First-principles data

* Ru2Ir3Ag (P4/mmm): LDA D(E) averaged from about 0.2 eV below to about 0.2 eV above E_F 0.798 states/eV per atom
* mercury(II) metavanadate (C2/m): r²SCAN+rVV10 calculated min. direct gap 2.288 eV
* Nb₃Pd₂ (I4/mmm), -1.5% biaxial strain in the (001) plane: PBEsol volume 15.8 A^3/atom
* Al₂GaN₃ (R3): DD-RSH-CAM calculated min. direct gap 5.504 eV; vs expt.: Al2GaN3 (alloy, P63mc): band gap 4.87 eV (film, optical transmittance and reflectance)
* Ta₂AlCo₅ (C222): optB86b-vdW net magnetic moment μ 0.23 μB/atom
* SrCaSn₃O₈ (Cm): B3LYP Hill-averaged shear modulus G_H 47.79 GPa, VRH Young's modulus 125.2 GPa, ω_max(Γ) of the simulation cell 618.1 cm-1, ΔH_mix relative to Ca₂Sn₃O₈ (C2/m) and Sr₂Sn₃O₈ (C2/m) 5.561 meV atom⁻¹, isotropic Poisson ratio (VRH) 0.310, polycrystalline P-wave velocity 5.729 km s⁻¹
* Ag₂Ga₂Te₃S (C2): MS-PBEl (remark: doubtful: it includes the strain energy of another functional's geometry) ΔH_mix relative to AgGaS₂ (I-42d) and AgGaTe₂ (I-42d) 23.63 meV atom⁻¹
* BaP (P-6m2), on the lattice of CaP: OFR2 D(E) averaged from about 0.2 eV below to about 0.2 eV above E_F 0.523 states/eV per atom, average band velocity magnitude at E_F 2.432 10⁵ m/s
* PtTe (R-3m): HISS calculated electronic band gap 0.00 eV; vs expt.: band gap 0 eV (a metal, no gap)
* Ga₂CS (P-4m2), on the lattice of Al2CS: r²SCAN mean distance to the closest neighbouring atom 2.069 Å, mean distance between the gallium site and the 2 closest atoms 1.978 Å
* Sn₂TeSe₄S₂ (C2): MS0 m_e* 0.50 mₑ
* carbon dioxide (Pna2₁): HSE06 calculated electronic band gap 9.82 eV
* VSi3C4 (Cm): optB88-vdW (remark: doubtful: it includes the strain energy of another functional's geometry) formation energy per atom -0.06 eV per atom
* InGa₅BSb₇ (R3m): PBEsol (remark: without LO-TO splitting) highest-frequency Γ mode without LO–TO splitting 534 cm-1
* SrMgO₂ (P3₁21): SevenNet-0 (machine-learned potential) elastic constant C44 36.46 GPa, isotropic Poisson ratio (VRH) 0.306, polycrystalline P-wave velocity 5.908 km s⁻¹, S-wave velocity of the polycrystalline material 3.125 km s⁻¹, θ_D from elastic constants 414.2 K
* LiInP (P-3m1): PBEsol θ_D from elastic constants 342.2 K